- ordered Cd0.5Hg0.5S (space group P-4m2), biaxially strained by -0.75% in the (001) plane: Stillinger-Weber (force field) (remark: without LO-TO splitting) top zone-centre optical mode 369 cm-1
- lithium bismuthate (LiBiO3) (space group R-3): DFT (PBE) (remark: without LO-TO splitting) top zone-centre optical mode 518 cm-1
- rock-salt CaO (space group Fm-3m): DFT (PBE) (remark: without LO-TO splitting) top zone-centre optical mode 259 cm-1 [experimental value: highest zone-centre phonon = 311 cm⁻¹]
- löllingite-type ruthenium diarsenide, uniaxial [010] strain of -0.75%: SevenNet-l3i5 (machine-learned potential) (remark: without LO-TO splitting) top zone-centre optical mode 293 cm-1
- NbW (space group Cmme): MACE-MPA-0 (machine-learned potential) (remark: without LO-TO splitting) top zone-centre optical mode 213 cm-1
- MnHgSeTe (space group P3m1): SevenNet-0 (machine-learned potential) (remark: not the ground state; without LO-TO splitting) top zone-centre optical mode 208 cm-1
- GeSi5 (space group I-4m2), biaxially strained by -0.5% in the (110) plane: PET-MAD-S 1.6 (machine-learned potential) (remark: without LO-TO splitting) top zone-centre optical mode 501 cm-1
- ScCd2InO5 (space group P63/mmc): DFT (PBEsol) (remark: without LO-TO splitting) top zone-centre optical mode 613 cm-1
- YCu (space group Pm-3m): DFT (PBE) (remark: without LO-TO splitting) top zone-centre optical mode 141 cm-1
- NbRuCo (space group Imma): PET-OMat-S (machine-learned potential) (remark: without LO-TO splitting) top zone-centre optical mode 323 cm-1
- CoNiSi2 (space group P4/mmm), biaxially strained by -3.6% in the (100) plane: DFT (PBEsol) (remark: without LO-TO splitting) top zone-centre optical mode 410 cm-1
- ZnLaScO4 (space group I4mm): CHGNet 0.3.0 (machine-learned potential) (remark: without LO-TO splitting) top zone-centre optical mode 732 cm-1